DFT results

r2SCAN+rVV10 gives MgCd2Te3 (#119) a formation energy of -0.69 eV per atom.

DFT (PBEsol) predicts that Ga2Al4O9 (#12) has a formation energy of -2.69 eV per atom.

r2SCAN meta-GGA gives Nb3Be3B (Imm2) a formation energy of -0.39 eV per atom.

DFT (PBEsol) gives Ag2GeO3 (#19) a K0 of 91 GPa.

DFT (PBEsol) gives CaNiBN (#129) an average volume per atom of 11.4 Å³/atom.

r2SCAN+rVV10 gives orthorhombic inverse perovskite Ca3SiO (#62) an average volume per atom of 20.6 Å³/atom. In experiments on it, the volume is 20.98 Å³/atom (diffraction).

r2SCAN meta-GGA gives a (001)-oriented Zr5Ti7O24 surface (#7) a specific surface energy of 1.57 J/m2.

r2SCAN meta-GGA predicts that a (10-14)-oriented HfNbC2 surface (#166) has a ΔE_H* (r2SCAN) of -0.04 eV.

r2SCAN meta-GGA predicts that Pt2In3 (#164) has a magnetization M of 0.00 μB per atom.

r2SCAN meta-GGA predicts that interstitial S in Hf5CN4 (R-3m) (remark: with one N atom pushed out of its site) has a partial atomic volume of a single added S atom of 23.8 Å3.

G0W0 with spin-orbit coupling gives SrZnAsF (#129) a calculated bandgap of 1.76 eV.

DD-r2SCANH with spin-orbit coupling predicts that CuAu-ordered Ga2AsP (P-4m2) has a calculated bandgap of 1.90 eV. In experiments on Ga2AsP (alloy, F-43m), the band gap is 2.0 eV (300 K).

DFT (PBEsol) predicts that CuAlTe2 (#122) has a calculated smallest direct gap of 1.14 eV and a calculated band-gap energy (incl. SOC) of 0.97 eV. In experiments on it, the band gap is 2.06 eV (chalcopyrite, 300 K).

r2SCAN+rVV10 predicts that 3R-NbSe2 (#160) has a calculated density of 6.16 g/cm³, an energy relative to competing phases of -48 meV atom⁻¹, an E_coh per atom of 5.04 eV per atom and a total DOS at the Fermi energy of 0.36 per eV per atom. In experiments on NbSe2 (hexagonal, P63/mmc), the density is 6.3 g/cm³ (298 K).

r2SCAN+rVV10 predicts that Sc4ZrO (C2/m) has an average volume per atom of 19.6 Å³/atom.

r2SCAN meta-GGA predicts that CuAl3As2Se2 (#115) has a calculated density of 4.23 g/cm³, an energy relative to competing phases of 10 meV atom⁻¹ and an E_coh per atom of 3.87 eV per atom.

optB86b-vdW gives 1T-NiTe2 (P-3m1) an average volume per atom of 22.6 Å³/atom. When NiTe2 (P-3m1) is measured, the volume is 22.94 Å³/atom (diffraction).

r2SCAN meta-GGA gives Gd2OsAg (#123) a maximum atomic magnetic moment μ_max of 7.11 μB, a volume magnetization μ0M of 1.88 T, an unsigned degree of spin polarisation at EF of 21 % and a magnetic energy difference ΔE = E_other − EFM (lowest-energy other order) of 7 meV per magnetic atom.

r2SCAN meta-GGA predicts that the (20-21) surface of CaMg2Bi2 (P-3m1) has a specific surface energy of 0.54 J/m2.

r2SCAN meta-GGA gives a (101)-oriented Ni3RuGe4 surface (#6) (NM calculation) a specific surface energy of 1.63 J/m2.

r2SCAN+rVV10 gives Cu2MgSiSe3S (#8) a K0 of 73 GPa.

r2SCAN+rVV10 predicts that Pt5Au4 (P-3m1) has a formation energy of 0.02 eV per atom.

r2SCAN meta-GGA gives the V_Fe^× defect in Mn3Fe3Ga2 (#47) (in the iron-rich limit) a ΔEf of 1.15 eV.

r2SCAN meta-GGA predicts that a (112)-oriented Fe11Ru5 surface (#123) has a specific surface energy of 2.72 J/m2.

HSE06 hybrid DFT predicts that Mg2Ge3O8 (#212) has a calculated smallest direct gap of 5.40 eV.

r2SCAN meta-GGA gives a (101)-oriented orthorhombic MnCoGe surface an E_vac − EF of 4.36 eV.

r2SCAN+rVV10 gives ScAsS (P4/nmm) a magnetization M of 0.00 μB per atom.

r2SCAN meta-GGA gives a (010)-oriented Sr2Ni9Ga surface (#65) an E_vac − EF of 2.76 eV.

HSE06+D3 gives Tl2CdSnTe4 (#121) an average volume per atom of 30.6 Å³/atom. Measurements on Tl2CdSnTe4 (I-42m) find a volume of 32.02 Å³/atom (175 K, diffraction).

r2SCAN meta-GGA gives ScWSi (#62) a formation energy of -0.57 eV per atom.

r2SCAN meta-GGA gives a (10-1)-oriented Sc2GeO5 surface (#15) a specific surface energy of 0.93 J/m2.

HSE06 hybrid DFT gives Sr3Ga2As4 (C2/c) a calculated smallest direct gap of 1.47 eV and a calculated band-gap energy (incl. SOC) of 1.32 eV.